[DFT-r2SCAN] MgAg2 [Immm], Cu substituting for Mg, 1 in 9: electronic DOS in a window of about ±0.4 eV centered on the Fermi energy = 0.265 states/eV per atom
[DFT-PBEsol] BiSb3Se2Te2S2, nanosheet: mixing enthalpy ΔH_mix with respect to BiSb3Se2Te4 and BiSb3Se2S4 in the same 2D structure = -0.321 meV per atom
[r2SCAN+D3(BJ)] Mo2S3Se [Cm], sheet, 1 layer: cleavage energy = 0.44 J/m^2
[EAM (force field)] Ni2Al5 [C2/m], (100) surface, 8.9 Å film: specific surface energy = 1.42 J/m^2
[rev-vdW-DF2] Hf3SiO8 [Immm] (remark: doubtful: it includes the strain energy of another functional's geometry): ΔH_mix relative to SiO2 (P42/mnm) and HfO2 (P42/mnm) = 102.9 meV per atom
[DFT-PBE] Ti5CN4(010) surface [Immm], slab thickness = 6.4 Å: specific surface energy = 1.29 J/m^2
[DFT-r2SCAN] Mg3SbBi [P3m1], neutral Bi interstitial, under -0.8% of biaxial strain in the (0001) plane, 45-atom cell: calculated occupied-unoccupied gap = 0.000 eV
[r2SCAN+rVV10] Pb2SSe [P4/mmm], (110) surface, 11.9 Å film: calculated electronic band gap = 1.25 eV; vs observed: bulk PbS0.5Se0.5 (alloy, Fm-3m): band gap 0.33 eV (300 K)
[DFT-HSE06] yttrium orthotantalate (YTaO4) [I-4m2], (100)-oriented surface, slab thickness = 6.0 Å: calculated Eg^dir = 3.233 eV; vs observed: bulk YTaO4 (C2/c): band gap 5.0 eV (transmittance)
[DFT-PBE] titanium disilicide (TiSi2), (001)-oriented film, thickness ≈ 8 Å, Ta substituted for the outermost Ti: calculated electronic band gap = 0.00 eV
[DFT-PBE] Ba2OTe [C2/m], neutral Te vacancy defect, (11-20) biaxial strain ε = +0.75% (indexed on the ordered crystal's axes), 36 atoms per cell, elemental reference states (remark: doubtful): formation energy = 3.13 eV
[DFT-PBE] V2CSi(11-20) surface [R-3m], slab thickness = 5.7 Å: electronic DOS in a window of about ±0.2 eV centered on the Fermi energy = 0.820 states/eV per atom
[MACE-MPA-0 (machine-learned potential)] RuCoAl2(110) surface [P4/mmm], slab thickness = 8.2 Å: specific surface energy = 2.13 J/m^2
[SCAN] hcp copper(0001) surface, slab thickness = 12.5 Å: electronic DOS in a window of about ±0.2 eV centered on the Fermi energy = 0.320 states/eV per atom
[DFT-PBEsol] trigonal barium silicide(11-20) surface [P-3m1], slab thickness = 4.0 Å: average distance from each atom to its closest neighbor = 2.693 Å, geometric slab thickness excluding atomic radii = 2.323 Å, minimum distance between any two atoms = 2.282 Å
[DFT-PBEsol] HfZr3(0001) surface [P63/mmc], slab thickness = 5.1 Å: electron work function = 4.18 eV
[DFT-PBEsol] gamma-magnesium silver antimonide(110) surface, slab thickness = 4.6 Å: specific surface energy = 0.70 J/m^2
[DFT-PBEsol] YAlSi [Cmcm]: volume per atom = 19.2 A^3/atom; vs observed: volume 19.57 Å³/atom (diffraction)
[PBEsol+D3] Cd4Zn2S3Se3 [P3m1], neutral Zn interstitial, 36-atom supercell, referenced to the pure elements (remark: doubtful: it includes the strain energy of another functional's geometry): formation energy = 1.72 eV
[DFT (LDA)] HfZrMo4 [F-43m], Cr atom occupying a Mo lattice site, 25% Cr-doped: electronic DOS in a window of about ±0.4 eV centered on the Fermi energy = 0.665 states/eV per atom
[DFT-PBE] Zn2HfSnO6 [R3]: lattice parameter a = 5.340 Å, cell length c = 14.41 Å
[DFT-r2SCAN] InAl2Sb3 [Cm], neutral Al-on-In antisite defect, calculated in a cell of 30 atoms: calculated largest energy gap near the Fermi level = 1.320 eV, calculated occupied-unoccupied gap = 1.320 eV
[DFT-PBE] SnSiO4 [P21/c]: E_form = -2.03 eV per atom
[DFT-PBEsol] Y2TaNbO8 [P1] (remark: doubtful: it includes the strain energy of another functional's geometry): E_form = -3.23 eV per atom
[PBE+D4] HgZnO2(110) surface [Cmmm], slab thickness = 18.3 Å: ionization energy = 5.75 eV
[rev-vdW-DF2] 2H-MoTe2 [P63/mmc], sheet, 3 layers: ionization energy = 4.96 eV; vs observed: MoTe2 (P63/mmc): ionisation energy 4.9 eV ((0001) face, photoemission)
[HSE06@PBE] Si3C5 [Cm], nanosheet, layer number N = 1 (remark: doubtful): electron affinity (EA) = 3.79 eV
[DFT-r2SCAN] Cd4ZnTe5 [R3m], (11-20) surface, 9.1 Å film: specific surface energy = 0.25 J/m^2
[vdW-DF-cx] disodium selenate (Na2SeO4) [Fddd], (010)-oriented surface, slab thickness = 12.9 Å: electron affinity (EA) = 3.56 eV
[DFT-PBE] MgZnF4 [Cmmm]: calculated electronic band gap = 4.80 eV
[r2SCAN+rVV10] NiAs-type CrSb [P63/mmc], (10-10) surface, 6.8 Å film: electron work function = 5.07 eV
[PET-OMat-S (machine-learned potential)] SnGe4Se2Te3 [Cm], P atom occupying a Se lattice site (site 2 of 2), 1-in-6 replacement: ΔE_sub = 0.84 eV